Simulation summary

Task: estimate the AM05 result for cubic Hf3N4.
Answer: isotropic shear modulus 153 GPa, isotropic Young's modulus 384 GPa, isotropic Poisson's ratio 0.254, elastic constant C11 474 GPa, elastic constant C12 154 GPa and elastic constant C13 154 GPa

Q: What does optB86b-vdW give for CsCl-type TlI [Pm-3m] (remark: without LO-TO splitting)?
A: The highest zone-center phonon frequency is 35 cm⁻¹.
Experimentally, TlI (Pm-3m) has a zone-centre TO phonon of 52 cm⁻¹ (CsCl type).

Task: estimate the r2SCAN+D3 result for Ca4PrO(BO3)3 [Cm].
Answer: lattice constant a 8.113 Å, lattice constant b 15.943 Å, lattice constant c 3.603 Å and cell angle β 101.37 degrees
Experiment gives it a = 8.135, b = 16.067, c = 3.602 Å (295 K, powder XRD, on the paper's own axes).

Task: estimate the B3LYP result for zinc-blende AlP [F-43m].
Answer: lattice constant a 5.518 Å
When AlP (F-43m) is measured, a = 5.451 Å (cubic).

Q: What does revPBE+D3 give for zinc-blende AlAs [F-43m] (remark: without LO-TO splitting)?
A: The highest zone-center phonon frequency is 367 cm⁻¹.
When AlAs (F-43m) is measured, the highest zone-centre phonon is 363 cm⁻¹ (zinc blende, Raman).

Q: What does r2SCAN+rVV10, corrected for spin-orbit coupling give for Tl2Hg3S4 [C2/c]?
A: The formation energy is -0.3 eV per atom.

Task: estimate the vdW-DF-cx result for La5Ge3 [P63/mcm].
Answer: spin moment of La 0.00 μB

Q: What does r2SCAN give for orthorhombic ZnSb [Pbca]?
A: The elastic constant C33 is 100 GPa, the elastic constant C44 is 23.2 GPa and the elastic constant C66 is 37.7 GPa.